Formula & Symmetry & Case & Theory & Remark & Volume [Å³/atom] & measured \\
\hline
moschelite (mercurous iodide) & I4/mmm, no. 139 & - & PBEsol+D3(BJ) & doubtful: it relaxed to a cell whose proportions differ from the given one's by over 8% & 28.8 & volume 35.39 Å³/atom (diffraction) \\
ordered AlP$_{0.5}$As$_{0.5}$ & P$\bar{4}$m2, no. 115 & -1% [110] uniaxial strain & DFT-PBEsol & - & 21.6 & - \\
fluorite-type CoSi2 & Fm-3m & -0.8% biaxial strain in the (110) plane & DFT (LDA) & - & 12.2 & unstrained CoSi2 (Fm-3m): volume 12.87 Å³/atom (diffraction) \\
AlAg & P$\bar{6}$m2, no. 187 & ε$_{biax}$ = +2.4% in the (0001) plane & PET-MAD-S 1.6 (machine-learned potential) & - & 17.0 & unstrained AlAg (R-3m): volume 17.18 Å³/atom (diffraction) \\